Simulation summary

ThHfMoRe3 [P63mc], no spin by r²SCAN → calculated density 15.69 g/cm^3, cohesion energy 6.84 eV/atom, DOS at the Fermi level 0.987 per eV per atom
Be2GaGeSiN5 [#20] by r²SCAN → bulk modulus B_0 216 GPa
La4MgNi [#216], (110) facet, spin polarization neglected by r²SCAN → specific surface energy 0.86 J m⁻²
TaS3 [#11] by r2SCAN+rVV10 → V/N 19.9 Å3/atom; vs lab value: TaS3 (C2/m): volume = 19.46 Å³/atom (293 K, diffraction)
LiCuO2 [#141] by r2SCAN+U+rVV10 → calculated lowest direct bandgap 1.22 eV
Zr2Ni3Ga [P63/mmc] by GGA-PBEsol → bulk modulus B_0 168 GPa
Pt2GaSb [#59] by r²SCAN → E_form -0.55 eV/atom
Ni5Ge [#67] by r²SCAN → calculated density 9.32 g/cm^3, formation energy with respect to competing phases 41 meV/atom, cohesion energy 4.65 eV/atom, DOS at the Fermi level 0.95 per eV per atom
Tb2MnSe4 [#62] by HSE (remark: 4f levels left out) → calculated E_g 2.61 eV
MgPt3 [#194], (10-10) facet by r²SCAN → specific surface energy 1.62 J m⁻²
Sr3AlHO4 [I4/mcm] by an estimate of Ce³⁺'s light (PBEsol ΔSCF and a learned potential's force constants, scaled to measurement) → estimated Ce³⁺ 5d→4f emission energy 2.90 eV
Pd2Cu8Be9Pb [#129] by r²SCAN → V/N 11.2 Å3/atom